Simulation summary

Formula	Symmetry	System	measured	Functional	Mean atomic volume [A^3/atom]
ScZrSi2Sb2	P4mm	-	-	optB86b-vdW	20
Ti2InAl	I-4m2	-	-	SCAN	18
Hg3As2I2	C2/m	P = 1 GPa	-	r2SCAN+D3(BJ)	30
SrTaNO2	Ima2	-	-	DFT-r2SCAN	13
CaCuO2	P4/mmm	-	-	vdW-DF3-opt1	11
NiPtF6	R-3	-1.5% biaxial strain in the (10-10) plane	unstrained NiPtF6 (R-3): volume 12.00 Å³/atom (diffraction)	DFT-HSE06	12
V4PtZn	P4/mmm	-	-	PET-OMat-S (machine-learned potential)	14
AlB3As4	R3m	at 10 GPa	-	r2SCAN+rVV10	15